Calculated properties

Task: estimate the LAK result for CsPSn (No. 186).
Answer: volume per atom 35.5 Å3/atom

Task: estimate the DFT (LDA) result for HfScN2 (P4/nmm) (4 + 4 superlattice).
Answer: density 9.485 g/cm3, mean nearest-neighbour (NN) spacing 2.186 Å, unit-cell parameter a 3.145 Å, unit-cell parameter c 17.81 Å, average distance from Sc to its 6 nearest neighbors 2.224 Å and average distance from Hf to its 6 nearest neighbors 2.225 Å

Q: What does MACE-MPA-0 (machine-learned potential) give for Ge2HfSi2V2Zr (No. 25) ((1,1) superlattice) (remark: doubtful: it relaxed to a cell whose proportions differ from the given one's by over 8%)?
A: The volume per atom is 16.7 Å3/atom.

Q: What does DFT-PBE give for Pt (Fm-3m)?
A: The volume per atom is 15.6 Å3/atom.
Measurements on Pt (Fm-3m) find a volume of 15.09 Å³/atom (diffraction).